DFT results

r²SCAN run on InNbO4 in P2/c, -1.6% uniaxial strain along [100] finished: volume = 12.1 Å³/atom; vs experiment: unstrained InNbO4 (P2/c): volume = 11.96 Å³/atom (diffraction)
optB88-vdW run on trigonal ZrSnSe2Te2 in P-3m1, No. 164 (remark: doubtful: it includes the strain energy of another functional's geometry) finished: energy of formation = -0.72 eV/atom
PET-OMat-S (machine-learned potential) run on tetragonal CeRu2As2 in I4/mmm, No. 139, +1% biaxial strain in the (001) plane finished: energy relative to the unstrained cell = 2.357 meV/atom, mean in-plane stress, positive in tension = 2.074 GPa
r²SCAN+D3(BJ) run on monoclinic C4H4As8 in P21/c, No. 14 finished: shortest distance from As to its first shell of neighbours = 1.931 Å, longest distance from As to its first shell of neighbours = 2.541 Å
PET-OMAD-S (machine-learned potential) run on orthorhombic HfZr5GaSb2 in Amm2, No. 38, -3% biaxial strain in the (001) plane, other dimensions held finished: energy relative to the unstrained cell = 30.69 meV/atom, mean in-plane stress, positive in tension = -8.301 GPa
DD-r²SCANH run on CaS2 in Pna21 finished: theoretical smallest direct gap = 3.628 eV
optPBE-vdW run on FeCoPt5 in R3m finished: theoretical band gap = 0.00 eV
HSE run on monoclinic Ni4Co2AuIn3 in Pm, No. 6, +1.5% biaxial strain in the (001) plane finished: net moment = 0.63 μB/atom
HSE run on orthorhombic SrBiCuS2Se in Cmcm, No. 63, on the lattice of SrYCuS2Se finished: theoretical smallest direct gap = 2.448 eV
MS-PBEl run on trigonal SrLaPt2P2 in P-3m1, No. 164 finished: energy of formation = -1.25 eV/atom
r²SCAN0 run on SrCaLa2Ag2Te6 in Pm finished: theoretical band gap = 2.28 eV
mBEEF run on Hf6NiGa2 in P-62m finished: density of states within about 0.2 eV of the Fermi level = 1.015 states/eV per atom
r²SCAN run on trigonal Sc6AsN5 in P31m, No. 157 finished: volume = 15.8 Å³/atom
r²SCAN run on rhombohedral CuInTe2 in R3m, No. 160 finished: energy of formation = -0.32 eV/atom; vs experiment: CuInTe2 (I-42d): formation enthalpy = -107.1 kJ/mol, or -0.2775 eV/atom
HSE run on hexagonal Sr3Ni in P6322, No. 182 finished: energy of formation = 0.00 eV/atom
GGA-PBEsol run on rhombohedral NaIrF6 in R-3m, No. 166 finished: density of states within about 0.2 eV of the Fermi level = 0.823 states/eV per atom, spin polarisation near the Fermi level = -99.98 %, largest spin moment on one atom = 1.220 μB
PET-MAD-S 1.6 (machine-learned potential) run on CaAgBi2 in P4/nmm finished: lowest optical phonon at the zone centre (negative if imaginary) = 21.99 cm⁻¹
HSE run on cubic Ba2RuFeSe6 in Fm-3m, No. 225 finished: density of states within about 0.2 eV of the Fermi level = 0.262 states/eV per atom, spin polarisation near the Fermi level = -65.89 %, largest spin moment on one atom = 3.624 μB
LDA run on orthorhombic CoInAl2 in Cmcm, No. 63 (remark: doubtful: it includes the strain energy of another functional's geometry) finished: energy of formation = -0.24 eV/atom
SevenNet-0 (machine-learned potential) run on orthorhombic Cu3Co4Ni5 in Pmm2, No. 25, at 10 GPa finished: volume = 10.6 Å³/atom
PET-OMAD-S (machine-learned potential) run on tetragonal Ca3YPt4 in I4/mmm, No. 139 finished: lowest optical phonon at the zone centre (negative if imaginary) = 51.95 cm⁻¹
rVV10 run on C2HCl5 in Pnma, +2.4% uniaxial strain along [001] finished: hole mass (harmonic mean over directions) = 3.210 m_e, energy relative to the unstrained cell = 0.224 meV/atom, uniaxial stress, positive in tension = 0.137 GPa
rMS-RPBEl run on Fe4SnC2Se in P-6m2, on the lattice of V4SnC2Se finished: theoretical band gap = 0.00 eV
r²SCAN run on monoclinic Y6C2N in C2/m, No. 12, +1.5% biaxial strain in the (010) plane finished: volume = 22.9 Å³/atom
HSE run on Pd8TeS in P-4, +3% shear strain between [110] and [001] finished: theoretical band gap = 0.00 eV
HSE06+D3(BJ) run on rhombohedral Y2SSe2 in R3m, No. 160 finished: energy of formation = -2.22 eV/atom
SCAN run on rhombohedral Pd3Sn4 in R-3m, No. 166 finished: density of states within about 0.2 eV of the Fermi level = 0.332 states/eV per atom
HSE run on Cd2SeTe in P3m1 finished: lattice constant a = 4.492 Å, lattice constant c = 29.38 Å, density = 5.580 g/cm³, mean distance to the nearest neighbour = 2.715 Å, shortest distance from Se to its first shell of neighbours = 2.663 Å, longest distance from Se to its first shell of neighbours = 2.710 Å
HSE06+BSE run on tetragonal KAlSiO4 in I-4, No. 82, -1% biaxial strain in the (001) plane finished: binding energy of the lowest direct exciton = 1.112 eV, reflectance at 589 nm = 5.357 %, refractive index at 589 nm = 1.602; vs experiment: unstrained KAlSiO4 (kaliophilite): refractive index = 1.532 (at 589 nm)
r²SCAN run on C12H30I4N2 in C2/m, at 6 GPa finished: density = 2.826 g/cm³, mean distance to the nearest neighbour = 1.239 Å, shortest distance from N to its first shell of neighbours = 1.476 Å, longest distance from N to its first shell of neighbours = 1.492 Å, change in volume = -28.14 %
PBEsol+SOC run on tetragonal MnPd in P4/mmm, No. 123, +3% biaxial strain in the (001) plane, other dimensions held (remark: not the ground state) finished: net moment = 2.23 μB/atom
MACE-MPA-0 (machine-learned potential) run on trigonal Hf3WSi2C6 in P3m1, No. 156 finished: bulk modulus = 159 GPa